Simulation summary

PBEsol predicts that a sheet of AgNbCl6 has a calculated bandgap of 1.32 eV.

mBJ gives orthorhombic InGa2AlSb4 (Pmm2) (biaxial ε∥ = -0.8%, (001) plane) a calculated bandgap of 0.87 eV.

HSE06@PBE gives tetragonal BaCa2PAs (P4mm) (biaxial ε∥ = -1.6%, (100) plane) a calculated bandgap of 2.31 eV.

SCAN predicts that HfSiO4 (F-43m) (on the lattice of TiSiO4) has a calculated bandgap of 5.41 eV. In the lab, unstrained HfSiO4 (amorphous) shows a band gap of 6.0 eV.

HSE06@PBE gives rhombohedral Sr2NCl (R-3m) (biaxial ε∥ = -4.5%, (0001) plane) a calculated bandgap of 3.03 eV.

PBE+D3(BJ) gives monoclinic TiPtS4 (P2/m) a calculated bandgap of 0.26 eV.

r2SCAN predicts that tetragonal SnSiGe2 (I-42d) (biaxial ε∥ = +3%, (001) plane) has a calculated bandgap of 0.18 eV.

PBE0@PBE predicts that monoclinic GaAlO3 (Cm) (under uniaxial strain of +4.5% in the [100] direction) has a calculated bandgap of 5.39 eV. Measurements on GaAlO3 (alloy, R-3c) find a band gap of 6.45 eV (film, XPS energy-loss onset).

PBEsol+D3(BJ) gives monoclinic Cd6S3Se2Te (Cm) (under uniaxial strain of +1% in the [100] direction, other dimensions fixed) a calculated bandgap of 0.33 eV.

B3LYP gives Tl3Al3P3SbAs2 (P31m) (at 8 GPa) a calculated bandgap of 1.56 eV.

LDA gives trigonal InGa3Te4 (P3m1) (biaxial ε∥ = +3%, (0001) plane) a calculated bandgap of 0.00 eV.

PBEsol gives orthorhombic Sc4InN5 (Immm) (under uniaxial strain of +1.2% in the [001] direction) a calculated bandgap of 0.49 eV.